Task: estimate the r2SCAN linear response result for Li2CaCo2N2 [Cmmm] (transition: Néel).
Answer: Curie-Weiss temperature by linear response -752 K

Task: estimate the r2SCAN meta-GGA result for orthorhombic LaSI (lanthanum sulfoiodide) [Pbca].
Answer: density 5.08 g/cm³, energy above competing phases 20 meV/atom and cohesive energy 4.92 eV/atom
Measurements on it find a density of 5.18 g/cm³ (orthorhombic, X-ray density).

Q: What does r2SCAN meta-GGA give for monoclinic ordered VI0.5Br1.5 [Pc]?
A: The volume is 26.6 Å³/atom.

Task: estimate the DFT (PBE) result for Pr3SbTe3 [R3c].
Answer: formation energy -1.39 eV/atom

Task: estimate the r2SCAN meta-GGA result for tetragonal CaIBr (calcium bromide iodide) [I4/m].
Answer: density 3.27 g/cm³, energy above competing phases 11 meV/atom and cohesive energy 3.64 eV/atom

Task: estimate the DFT (PBEsol) result for rhombohedral Cs3TlF6 [R-3c].
Answer: density 4.89 g/cm³

Q: What does DFT (PBEsol) give for MgAgAs-type TiPtGe?
A: The formation energy is -0.89 eV/atom.

Task: estimate the r2SCAN+rVV10 result for orthorhombic MnSe2 (manganese diselenide) [Pnnm].
Answer: magnetic moment 0.00 μB/atom
As measured, MnSe2 (P-3m1) has a saturation moment per atom of 1.3 μB (monolayer, film, approximate, MBE-grown on GaSe-seeded GaAs).

Task: estimate the HSE06 hybrid DFT result for orthorhombic ordered AuI0.5Cl0.5 [Cmm2].
Answer: calculated band gap 2.04 eV

Task: estimate the r2SCAN meta-GGA result for SrFeO2F [Ima2].
Answer: magnetic moment 0.00 μB/atom

Q: What does r2SCAN meta-GGA give for monoclinic Rb2CO3 (dirubidium carbonate) [P21/c]?
A: The formation energy is -1.89 eV/atom.
In the lab, it shows a formation enthalpy of -1179 kJ/mol (298 K).

Q: What does LDA against the same mixture give for monoclinic GeB4O8 [C2/c] (compare: mixture)?
A: The energy in LDA above the mixture of its competing phases is 113 meV per atom.

Q: What does AFQMC on cohesion (against r2SCAN+rVV10) give for tetragonal BaCu2S2?
A: The correction by AFQMC to the cohesive energy is -0.26 eV per atom.

Q: What does r2SCAN meta-GGA give for trigonal Cs2MgGe4 [P3m1]?
A: The density is 3.33 g/cm³ and the cohesive energy is 2.78 eV/atom.

Task: estimate the HSE06 hybrid DFT result for layered perovskite caesium antimony bromide.
Answer: calculated band gap 2.50 eV
Experiment gives Cs3Sb2Br9 (P-3m1) an optical gap of 2.52 eV (powder, absorption edge).

Task: estimate the r2SCAN meta-GGA result for rhombohedral CsK2As7 [R3].
Answer: density 3.33 g/cm³, energy above competing phases 32 meV/atom and cohesive energy 2.68 eV/atom

Q: What does r2SCAN meta-GGA give for tetragonal Zr3Pt2 [P42/mnm]?
A: The formation energy is -0.93 eV/atom.

Task: estimate the r2SCAN meta-GGA result for orthorhombic SrCa2PbO [Pmma].
Answer: bulk modulus 54 GPa

Task: estimate the DFT (PBE) result for zeta-Nb4C3.
Answer: formation energy -0.56 eV/atom

Task: estimate the HSE06 hybrid DFT result for (NH4)2B4O7·H2O [Cc].
Answer: calculated band gap 5.60 eV

Task: estimate the DFT (PBE) result for tetragonal EuFe2Os2B4 [P-4].
Answer: bulk modulus 219 GPa

Q: What does r2SCAN+U give for tetragonal RbBiFe2O5 [P4/mmm]?
A: The volume is 13.3 Å³/atom.

Task: estimate the r2SCAN meta-GGA result for Ni2BeH [P-4m2].
Answer: density 6.83 g/cm³, energy above competing phases 23 meV/atom, cohesive energy 4.08 eV/atom and states at Fermi level 0.32 per eV per atom

Q: What does DFT (PBEsol) give for orthorhombic Li5AlO4 (pentalithium aluminate) [Pmmn]?
A: The magnetic moment is 0.00 μB/atom.